DFT results

When Sc3Y2Ga2N7 (R3m) (under an applied pressure of 6 GPa) is calculated with r²SCAN, the electron band mass is 0.39 m_e. When Ti2Rh2In (P4/mbm) is calculated with GGA-PBEsol, the computed energy gap is 0.00 eV. We ran TASK on HfS3 (P21/m) (ε_[100] = +1.5%, uniaxial) and found that its directionally averaged hole effective mass (harmonic mean) is 0.883 m_e. We ran r²SCAN on Zr4N2O5 (I4cm) (-2% biaxial strain parallel to (110)) and found that its total energy per atom referenced to zero strain is 12.46 meV per atom and its average in-plane normal stress (+ tensile, − compressive) is -8.536 GPa. We ran EAM (force field) on Au4Ag5 (I4/mmm) and found that its compression modulus is 122 GPa. We ran revTPSS on Y3ScO6 (R-3) ([0001] axis strained by +4.5%, remaining dimensions unchanged) and found that its computed lowest direct band-gap energy E_dir is 4.354 eV. We ran GFN1-xTB (tight binding) on PbGe7 (P-4m2) (remark: without LO-TO splitting) and found that its top zone-centre optical mode is 215 cm⁻¹. When MnCo5Sb (P4/mmm) is calculated with HSE, the computed energy gap is 0.00 eV. We ran GW (G0W0 from PBEsol) on Mg2ScSbN4 (Pmn21) and found that its computed lowest direct band-gap energy E_dir is 3.504 eV. We ran LDA on LiH (Fm-3m) and found that its atomic volume is 7.5 A^3/atom. As measured, it has a volume of 8.45 Å³/atom (diffraction). We ran PBEsol+DMFT on LaFe2Sn (P63/mmc) (in the unit cell of LaFe2Ge) and found that its largest screened d-shell local moment in the paramagnetic phase is 1.023 Bohr magnetons, its maximum instantaneous local moment of a d shell is 1.941 Bohr magnetons and its quasiparticle mass enhancement 1/Z is 2.540. We ran r2SCAN+SOC on CdHgS2 (Cm) (remark: doubtful: it includes the strain energy of another functional's geometry) and found that its total energy with respect to the Pna21-ordered phase is -0.661 meV per atom. We ran HSE on SrMgPd2Zn (I-4m2) and found that its DOS near EF (about ±0.2 eV) is 0.292 states/eV per atom. When Cr2Co (Fd-3m) (on the lattice of Cr2Ru) is calculated with GGA-PBEsol, the total magnetic moment per atom is 0.21 μB/atom. We ran r²SCAN on CuCr5Se8 (F-43m) (+2.4% biaxial strain in (001), no Poisson relaxation) and found that its DOS near EF (about ±0.4 eV) is 0.290 states/eV per atom, its spin polarisation in the vicinity of the Fermi level is 83.99 %, its maximum site-projected spin moment is 3.616 Bohr magnetons, its total energy per atom referenced to zero strain is 11.13 meV per atom and its average in-plane normal stress (+ tensile, − compressive) is 3.522 GPa. When ScCuOS (R-3m) is calculated with SevenNet-0 (machine-learned potential), the formation energy from the elements is -1.93 eV per atom.